Computed values

compound; symmetry; case; method; remark; result; experiment
ordered Zn0.25Cd0.75S; #215; -; HSE06@PBE; -; calculated band gap 2.28 eV; -
K2CdCl4; I4/mmm; -; DFT (PBEsol); -; "elastic constant C33 43.26 GPa; elastic constant C44 6.63 GPa; Poisson's ratio (Hill average) 0.328; longitudinal speed of sound in a polycrystal 3.647 km/s; transverse speed of sound in a polycrystal 1.844 km/s; elastic Debye temperature 199.2 K"; -
CSi7; #115; -; PET-OMAD-S (machine-learned potential); -; bulk modulus 105 GPa; -
zinc-blende AlP; F-43m; -1.5% biaxial strain in the (001) plane; GFN1-xTB (tight binding); -; volume 21.2 Å³/atom; -
zinc-blende InP; F-43m; -1.5% uniaxial strain along [111]; hybrid DFT (HSE06); -; calculated band gap 1.28 eV; unstrained InP (F-43m): band gap 1.35 eV (300 K)
Y2C; R-3m; +1.5% uniaxial strain along [0001]; DFT (PBE); -; volume 23.3 Å³/atom; unstrained Y2C (R-3m): volume 22.71 Å³/atom (diffraction)
zincblende boron nitride; -; pressurized to 10 GPa; DFT (PBEsol); -; "shear modulus (Hill average) 406.4 GPa; Young's modulus (Hill average) 923.3 GPa; elastic constant C11 838.0 GPa; elastic constant C12 215.2 GPa; elastic constant C44 485.6 GPa"; "BN (F-43m) at ambient pressure: Young's modulus 909 GPa (single crystal), C44 480 GPa; BN (cubic (c-BN), F-43m) at ambient pressure: C11 820 GPa, C12 190 GPa; BN (zincblende, F-43m) at ambient pressure: shear modulus 410 GPa (ceramic, resonance ultrasound spectroscopy with micromechanics correction)"
Al3As2Sb; #119; -; DFT (PBEsol); -; "hole mass (harmonic mean over directions) 0.207 m_e; shear modulus (Hill average) 34.93 GPa; Young's modulus (Hill average) 88.86 GPa; elastic constant C11 119.0 GPa; elastic constant C12 27.54 GPa"; -
ordered Ga0.5Al0.5N; #123; -1.2% (001) biaxial strain; DFT (PBEsol); -; "shear modulus (Hill average) 194.4 GPa; Young's modulus (Hill average) 467.9 GPa; elastic constant C11 601.7 GPa; elastic constant C12 52.68 GPa; elastic constant C13 173.3 GPa"; -
antifluorite lithium oxide; -; -; rigid-ion Morse (force field); -; volume 8.2 Å³/atom; volume 8.19 Å³/atom (diffraction)
Pb3SnTe4; #221; -; DFT (PBEsol); -; "transverse speed of sound in a polycrystal 1.882 km/s; elastic Debye temperature 194.2 K"; -
AlB2-type niobium diboride; #191; uniaxial strain ∥ [0001]: +0.5%; DFT (PBEsol); -; phonon-limited resistivity at 300 K 8.7 μΩ cm; unstrained NbB2 (P6/mmm): resistivity 12 μΩ cm (295 K, handbook value)
C4HfNb3; #221; -; PET-OMAD-S (machine-learned potential); -; energy of formation -0.74 eV/atom; -
hexagonal lithium antimonide; #194; -; DFT (PBEsol); -; bulk modulus 30 GPa; -
CNNaO; #160; +2% (11-20) biaxial strain; DFT (PBEsol); -; calculated smallest direct gap 4.482 eV; -
Al2RhRu; #123; -; DFT (PBE); -; volume 13.6 Å³/atom; -
half-Heusler AlLiSi; -; -1% (110) biaxial strain; DFT (PBEsol); -; lowest optical phonon at the zone centre (negative if imaginary) 350.7 cm⁻¹; -
tungsten phosphide; #194; -; DFT (PBEsol); -; energy of formation -0.43 eV/atom; -
AsB2N; #115; pressurized to 9 GPa; DFT (PBEsol); -; volume 9.1 Å³/atom; -
cristobalite-type BAsO4; I-4; at 3 GPa; PBE0@PBE; -; calculated smallest direct gap 7.971 eV; -
fluorite ceria; -; pressurized to 4 GPa; SevenNet-l3i5 (machine-learned potential); -; volume 13.3 Å³/atom; CeO2 (Fm-3m) at ambient pressure: volume 13.18 Å³/atom (298 K, diffraction)
BeSiTi; #194; -; DFT-LDA; -; bulk modulus 152 GPa; -
wurtzite AlN; P63mc; -2% biaxial strain in the (0001) plane; DFT-LDA; -; volume 9.8 Å³/atom; unstrained AlN (P63mc): volume 10.43 Å³/atom (diffraction)
ordered Cd0.5Zn0.5S; #115; -; DFT (PBEsol); without LO-TO splitting; top optical phonon 305 cm-1; -